B2 W0.5Mo0.5 | LDA | near-Fermi-level density of states (DOS, window half-width ≈ 0.2 eV): 0.535 states/eV per atom | average vF: 6.314 10⁵ m/s
Zn3SSeTe (P3m1), Bi_S (site 2 of 2), 1 in 6 | r²SCAN | calculated largest energy gap near the Fermi level: 0.788 eV | calculated energy separation between the highest filled and lowest empty states: 0.000 eV
ordered In0.5Ga0.5N, (11-20) surface slab, about 8 Å thick (on the ordered crystal's own axes), with Y for the outermost In | LDA | valence band maximum below the vacuum level: 3.98 eV
Cd6S5Se (Cm), In_Cd (site 1 of 6), 1 in 18 | LDA | calculated largest energy gap near the Fermi level: 0.690 eV | calculated energy separation between the highest filled and lowest empty states: 0.000 eV
AuAg (11-20) surface (P-6m2), 8.8 Å film | GGA-PBE (remark: doubtful) | near-Fermi-level density of states (DOS, window half-width ≈ 0.2 eV): 0.224 states/eV per atom
DyTaO4 (P2/c) | HSE03 (remark: not the ground state) | maximum site-projected spin moment: 4.935 μ_B
low cristobalite (silica), Sb_Si, 1 in 8 | GGA-PBEsol | a: 5.062 angstrom | unit-cell edge length c: 7.369 angstrom | average bond length at the dopant site (4 nearest neighbors): 1.976 angstrom
HfSn3O8 (Pmmm), neutral Sn vacancy (site 1 of 3), 24-atom cell | GGA-PBE | average outward displacement of the defect's nearest neighbors: 0.125 angstrom | max. displacement of host atoms: 0.132 angstrom
ordered Hf0.25Ti0.75N (110) surface (P4/mmm), 6.5 Å film | PET-OMAD-S (machine-learned potential) | surface formation energy: 1.32 J/m2
Y2O3 (yttrium oxide) (R-3c), (0001) facet, 5.1 Å film | GGA-PBE | mean nearest-neighbour (NN) spacing: 2.112 angstrom | film thickness measured between the outermost atomic centers: 3.738 angstrom | shortest interatomic distance d_min: 2.070 angstrom
hcp manganese (0001) surface, 12.0 Å film | LDA (remark: doubtful) | calculated electronic band gap: 0.00 eV [experimental value: bulk Mn (β, P4132): band gap 0 eV (metallic, no gap)]
BaCu2As2 (I4/mmm) | rev-vdW-DF2 | calculated electronic band gap: 0.00 eV
CuAu-ordered InGaP2 (P-4m2) | PBEsol+D3 | K0: 79 GPa
PdTe2 (palladium ditelluride), (10-10) surface slab, about 11 Å thick | r²SCAN | workfunction: 4.95 eV
ordered MoS1.5Se0.25Te0.25 (P3m1), neutral V_S (site 2 of 6), 36-atom cell | GFN1-xTB (tight binding) (remark: doubtful: it relaxed to a cell whose proportions differ from the given one's by over 8%) | calculated largest energy gap near the Fermi level: 0.218 eV | calculated energy separation between the highest filled and lowest empty states: 0.208 eV
Cs4HFI2 (Cmmm) | GGA-PBE | volume: 43.9 Å^3/atom
SnO2 (tin dioxide) (P3221), neutral V_O, 27-atom cell, Sn-rich | r²SCAN | formation enthalpy: 0.15 eV
alpha-germanium monosulfide, 2D slab, 5 layers | LDA | calculated electronic band gap: 1.17 eV [experimental value: GeS (Pnma): band gap 1.6 eV (nanostructure, 60 layers, absorption edge)]
MoSi2-type Ti2Zn (110) surface, 8.5 Å film | RPBE | workfunction: 3.30 eV
hcp indium, Nb_In, 1 in 36 | PET-OMat-S (machine-learned potential) | substitutional energy: 1.57 eV
Rb4Ca3CdCl12 (Im-3m) | RPBE (remark: doubtful: it includes the strain energy of another functional's geometry) | E_form: -2.21 eV/atom
Ta2Mo2CN (100) surface (I-4m2), 8.7 Å film | GGA-PBE (remark: doubtful: it includes the strain energy of another functional's geometry) | surface formation energy: 2.14 J/m2
TiMoGe2Si2 (100) surface (C2), 4.2 Å film | GGA-PBEsol (remark: doubtful: it includes the strain energy of another functional's geometry) | surface formation energy: 1.51 J/m2
Ca3MgO4 (Pm-3m) | GGA-PBE (remark: doubtful: the cell and its end members may not have kept one structure) | mixing enthalpy with respect to Fm-3m CaO and Fm-3m MgO: 97.69 meV atom⁻¹